weissbergite (S2SbTl) / GGA-PBE / net magnetic moment μ: 0.00 Bohr magnetons per atom
Co2N3Ti3Zn (P4/mmm, No. 123) / r²SCAN / maximum local magnetic moment: 1.05 μB / magnetization: 0.00 T / magnitude of the spin polarization at the Fermi level: 0.0 % / magnetic energy difference ΔE = E_other − E_FM (lowest-energy other order): -59 meV per magnetic atom
I4Na4SeSr (I4/mmm, No. 139) / r²SCAN / ΔE_f: -1.63 eV atom⁻¹
Fe8Mn4Y (Fmm2, No. 42) / r²SCAN / volume per atom: 13.8 Å³ per atom
F5Mn2 (P-1, No. 2) / GGA-PBE / volume per atom: 13.8 Å³ per atom
Cl6MnNi (R-3, No. 148) / r2SCAN+rVV10 / net magnetic moment μ: 0.00 Bohr magnetons per atom
I4Li3Tl (I-42m, No. 121) / GGA-PBE / calculated minimum vertical gap between the valence and conduction bands: 3.53 eV
BeGeN2 (P41212, No. 92) / DD-r2SCANH with spin-orbit coupling / excess of the smallest direct bandgap over the fundamental bandgap at the DD-r2SCANH level: 0.06 eV
cubic BaF2 (Fm-3m) / PBE0 / calculated VBM–CBM gap: 9.51 eV [experimental value: band gap = 10.5 eV]
Cs2MnO7P2 (Pmmn, No. 59) / r2SCAN+U / ΔE_f: -2.46 eV atom⁻¹
BeTiN2 (C2/m) / r2SCANh / calculated VBM–CBM gap: 1.45 eV
perovskite HoO3V / r2SCAN+U / density: 7.87 g/cm³ / E_compound − E_competing phases: -47 meV per atom